Simulation summary

compound & symmetry & system & theory & calculated direct band gap [eV] & measured \\
\hline
monoclinic RbAuCl$_{4}$ & C2/c, no. 15 & geometry from r2SCAN plus rVV10 nonlocal correlation & G₀W₀@r2SCAN, plus r2SCAN's shift by spin-orbit coupling & 4.32 & - \\
monoclinic Ca$_{5}$(BO$_{3}$)$_{3}$F & Cm, no. 8 & - & LAK & 4.79 & - \\
α-SrAl$_{2}$O$_{4}$ & - & using the r²SCAN-relaxed structure & QSGW with the vertex & 8.74 & band gap 6.5 eV \\
BaSnS2 & P21/c & on the r2SCAN+rVV10 structure & mTASK & 3.09 & band gap 2.4 eV (monoclinic) \\